[GGA-PBEsol] GeSi3O8 in C2/m, N substituting for O (site 1 of 3), 1 in 24 (remark: doubtful): largest atomic spin magnetic moment = 0.520 μB
[GGA-PBEsol] Ga5As2Sb3 in R3m: a-axis length = 4.211 Å, c-axis length = 51.46 Å, theoretical density = 5.446 g/cm³, ⟨d_NN⟩ = 2.545 Å, minimum interatomic distance = 2.460 Å
[RPBE+D3] triclinic In3Ga2AlP6 in P1, #1: theoretical largest eigenvalue gap in the neighborhood of the Fermi level = 1.381 eV, theoretical energy separation between the highest filled and lowest empty states = 1.381 eV
[r²SCAN] Cd2SSe in P3m1, (11-20) surface, 4.2 Å film: theoretical E_gap = 2.65 eV
[HSEsol] trigonal WSSe in P-3m1, #164, 2D slab, 1 ML: theoretical E_gap = 2.39 eV [measured: WSSe (P3m1): optical gap = 1.84 eV (film, 1 layer, photoluminescence band centre)]
[r²SCAN] MgZnO2 in P-4m2, Al substituting for Mg, 1 in 8 (remark: doubtful): substitutional energy = -0.02 eV
[PBE+D3(BJ)] monoclinic Sb4SeS5 in Cm, #8, 2D slab, 2-layer slab: energy of cleavage = 0.36 J/m^2
[optB88-vdW] monoclinic GaNbO4 (001) in C2/m, #12, 12.6 Å slab: theoretical minimum direct band gap = 3.540 eV